Computed values

Calculations on orthorhombic BaZn$_4$O$_5$ (#31) with r²SCAN yield a mean atomic volume of 14 Å3/atom.

Calculations on rhombohedral lanthanum aluminate (#167) with HSE06 yield a mean atomic volume of 11 Å3/atom. As measured, LaAlO3 (R-3c) has a volume of 11.05 Å³/atom (diffraction).